Simulation summary

[HSE06+D3] C16H10CdN4O2 [#2]: theoretical bandgap = 3.48 eV
[GAM] Sr2CuO2Cl2 (strontium copper oxychloride) [#139]: theoretical bandgap = 0.00 eV; vs experiment: optical gap 2.0 eV (roughly, at the peak of the charge-transfer exciton, at an unstated temperature, from the optical absorption spectrum)
[HSE06] LiNbO3-type ZnPbO3: theoretical bandgap = 1.13 eV
[HLE17] Sn2GeSeTe2 [#156], (0001)-plane biaxial strain: -3%, cell clamped out of plane: theoretical bandgap = 0.40 eV
[PBEsol] Sc8Ge4N [#166], 5 GPa: theoretical bandgap = 0.00 eV
[rVV10] Ni2Se3 [#166]: theoretical bandgap = 0.00 eV
[r²SCAN] SrTaH7 [#11], 6 GPa: theoretical bandgap = 1.49 eV
[WC] Co2GaGe [Fm-3m]: theoretical bandgap = 0.00 eV
[r²SCAN+rVV10] Zn8Te3Se5 [Cm]: theoretical bandgap = 1.49 eV
[PBEsol] SnCd5S3Te3 [Cm]: theoretical bandgap = 0.00 eV
[LDA] C2H6Cl2SO [#4], 2 GPa: theoretical bandgap = 2.44 eV
[PBEsol] TlUF6 [#148]: theoretical bandgap = 0.81 eV
[HSE06] EuCuAs [#129]: theoretical bandgap = 0.00 eV; vs experiment: EuCuAs (hexagonal BeZrSi-type, P63/mmc): band gap 0 eV (metallic, no gap)
[HSE06] ordered Tl2S2.5Te0.5 [#87]: theoretical bandgap = 0.00 eV
[vdW-DF-cx] KHgN3O6 [R3]: theoretical bandgap = 1.64 eV
[r²SCAN] ordered Sn0.5Ge0.5O2 [#65]: theoretical bandgap = 1.77 eV
[TASK] C7H5Br2NO2 [P-1], at 1 GPa: theoretical bandgap = 3.15 eV
[DD-r²SCANH] wurtzite zinc telluride, (10-10)-plane biaxial strain: -2.4%, cell clamped out of plane: theoretical bandgap = 2.50 eV; vs experiment: ZnTe (P63mc): band gap 2.3 eV (nanostructure, micro-photoluminescence of single nanowires at room temperature)
[HSE06] W3Pt2Ni [#123]: theoretical bandgap = 0.00 eV
[PBEsol] yuanjiangite (AuSn), uniaxially strained by -1.5% along [0001]: theoretical bandgap = 0.00 eV; vs experiment: unstrained AuSn (B8_1, P63/mmc): band gap 0 eV (a metal, no gap)
[SCAN] Pb2CdSnTe4 [#160]: theoretical bandgap = 0.23 eV
[MN15] KScC2O6 [#148]: theoretical bandgap = 8.00 eV
[HSE06] Sc4Pt3In [#166]: theoretical bandgap = 0.00 eV
[MS0] Ba3FeRuO8 [R3m]: theoretical bandgap = 0.00 eV